- FeCoPtNi in Pmmm: rMS-RPBEl (remark: doubtful: it includes the strain energy of another functional's geometry) ΔEf -0.23 eV atom⁻¹
- Ag2F5OSb in Imm2: DFT-PBEsol electron effective mass m* 0.52 m_0
- CdHg2ZnTe4 in R3m: MACE-MPA-0 (machine-learned potential) min. optical phonon freq. at Γ (imag. as negative) 20.25 1/cm
- CaCu4O4Sr in I-4m2: DFT-HSE06 lattice parameter a 5.415 Å, c-axis lattice parameter 9.652 Å, ρ 5.233 g/cm3, average nearest-neighbor distance 1.949 Å, shortest center-to-vertex distance in the Ca coordination polyhedron 2.292 Å, d_max from Ca to its first coordination shell 2.292 Å
- CoNiAl3 in Imm2, +0.5% biaxial strain in the (100) plane: DFT-r2SCAN lattice parameter a 2.752 Å, unit-cell edge length b 3.669 Å, c-axis lattice parameter 12.83 Å, ρ 5.090 g/cm3, average nearest-neighbor distance 2.406 Å, shortest center-to-vertex distance in the Co coordination polyhedron 2.400 Å
- InRhF6 in R-3: DFT (LDA) (remark: doubtful) hole effective mass (harmonic mean over directions) 6.022 m_0
- Ba3Cu4Sb4 in C2/m, under an applied pressure of 4 GPa: DFT-PBEsol average DOS within approximately ±0.4 eV of the Fermi level 0.256 states/eV per atom
- Co3Hf2Mn in R-3m, -0.5% biaxial strain parallel to (0001): DFT-PBEsol lattice parameter a 4.853 Å, c-axis lattice parameter 11.55 Å, ρ 12.45 g/cm3, average nearest-neighbor distance 2.512 Å, shortest center-to-vertex distance in the Hf coordination polyhedron 2.775 Å, d_max from Hf to its first coordination shell 2.955 Å
- Rb2TlAs in Amm2: v2-sregTM (remark: doubtful) hole effective mass (harmonic mean over directions) 0.645 m_0
- C5RuSe5 in C2/c, under an applied pressure of 8 GPa: DFT (LDA) calculated direct gap Eg,dir 0.709 eV
- Cd2Zn4Se3Te3 in P3m1: Stillinger-Weber (force field) min. optical phonon freq. at Γ (imag. as negative) 29.69 1/cm
- ZrNi5Ag2 in I4/mmm: EAM (force field) (remark: without LO-TO splitting) top zone-centre optical mode 269 1/cm
- 2H-S2V in P63/mmc: DFT (LDA) average DOS within approximately ±0.2 eV of the Fermi level 0.966 states/eV per atom, maximum atom-resolved spin moment 0.000 μ_B
- BeO in P42/mnm, under uniaxial strain of -3% in the [100] direction: DFT (LDA) calculated direct gap Eg,dir 7.293 eV [observed: unstrained BeO (P63mc): band gap = 10.6 eV]
- Si8W in I4/mmm, cell parameters taken from WAl8: DFT-HSE06 average DOS within approximately ±0.2 eV of the Fermi level 0.311 states/eV per atom
- Br5Lu2 in P21/m, under uniaxial strain of -3% in the [010] direction: rVV10 strain energy 4.650 meV per atom, applied uniaxial stress (σ > 0 for tension) -1.803 GPa
- B2 CaTe, under an applied pressure of 1.5 GPa: DFT-PBEsol mean atomic volume 28.0 Å³/atom [observed: CaTe (Fm-3m) at ambient pressure: volume = 31.93 Å³/atom (diffraction)]
- Al3In3P2N3Sb in Pmm2: DFT-HSE06 calculated Eg 0.00 eV
- AgFLaSb in P4/nmm, -3% strain along the [001] axis, no transverse cell relaxation: AM05 average DOS within approximately ±0.2 eV of the Fermi level 0.034 states/eV per atom
- NaSc2SbO6 in R3: DFT-PBEsol Voigt–Reuss–Hill shear modulus 62.02 GPa, Hill Young's modulus EH 160.5 GPa, elastic modulus C11 234.3 GPa, elastic modulus C12 110.2 GPa, elastic modulus C13 73.61 GPa
- KLi2NaRb4Te4 in I-42m, cell parameters taken from Rb4NaAgLi2Te4: PET-OMat-S (machine-learned potential) bulk modulus B 23 GPa
- Sc4AlInSi4 in P4/m: r²SCAN+rVV10 average DOS within approximately ±0.2 eV of the Fermi level 0.329 states/eV per atom
- Ag3RuSc4 in P4/mmm: vdW-DF2 average DOS within approximately ±0.2 eV of the Fermi level 0.907 states/eV per atom
- MnTiSb2 in P-3m1, on the lattice of MnHfSb2: SCAN net magnetic moment μ 1.19 Bohr magnetons per atom
- KZn4As3 in P4/mmm: PET-OMat-S (machine-learned potential) bulk modulus B 28 GPa
- MoO6Pb3 in C2/m, -3% biaxial strain parallel to (001): DFT-PBEsol mean atomic volume 14.8 Å³/atom
- Re7Ta2 in P-3m1: MACE-MPA-0 (machine-learned potential) bulk modulus B 348 GPa
- As3BIn4Sb2 in R3m: DFT-r2SCAN ΔEf -0.08 eV atom⁻¹
- In2Ti3Zn in P4/mmm: PET-MAD-S 1.6 (machine-learned potential) min. optical phonon freq. at Γ (imag. as negative) 74.12 1/cm
- Li8O16Se3W in P2: mBJ E_onset (α = 10 μm⁻¹) 4.892 eV, optical reflectivity at a wavelength of 589 nm 8.006 %, 589 nm refractive index 1.789, optical constant k at λ = 589 nm 0.000, 193 nm refractive index 1.913, optical constant k at λ = 193 nm 0.542
- F3Lu in P63/mmc: DFT-r2SCAN mean atomic volume 11.0 Å³/atom
- Hg2LiMg3 in P4/mmm: PET-OMat-S (machine-learned potential) (remark: without LO-TO splitting) top zone-centre optical mode 297 1/cm